| Crystal | Space group | System | Theory | Remark | Resistivity ρ at 300 K [μΩ cm] | experiment |
|---|---|---|---|---|---|---|
| NiSi2 | Fm-3m | +3% uniaxial strain along [110], other dimensions held | DFT-PBEsol | - | 11 | unstrained NiSi2 (Fm-3m): resistivity = 50 μΩ cm (approximate) |
| tetragonal ZnLa₂N₂ | I4/mmm, No. 139 | - | DFT-PBEsol | - | 34 | - |
| orthorhombic HfGe | Cmcm, No. 63 | - | DFT-r2SCAN | - | 27 | HfGe (Pnma): resistivity = 160 μΩ cm (polycrystal, 293 K, four-probe) |
| monoclinic TaNbW₂ | P2/m, No. 10 | - | DFT-r2SCAN | - | 8 | - |
| tetragonal MoRu₂Co | P4/mmm, No. 123 | - | DFT-PBEsol | - | 12 | - |
| tetragonal Ba₄SbP | P4/mmm, No. 123 | - | DFT-r2SCAN | - | 73 | - |
| orthorhombic Ti₃CN₂ | Immm, No. 71 | - | DFT-r2SCAN | - | 16 | - |
| γ-Nb4N3 | I4/mmm | - | DFT-PBEsol | - | 27 | NbN0.75 (alloy): resistivity = 109 μΩ cm (300 K) |
| orthorhombic NiRh₂ | Immm, No. 71 | - | DFT-PBEsol | - | 12 | - |
| Mg3Y2Zr | P4/mmm | - | DFT-r2SCAN | doubtful | 91 | - |
| HfVAl2 | P4/mmm | - | DFT-PBEsol | - | 27 | - |
| rock-salt TaC | Fm-3m | +2.25% shear strain between [001] and [110] | DFT-r2SCAN | doubtful | 20 | unstrained TaC (Fm-3m): resistivity = 25 μΩ cm (295 K, handbook value) |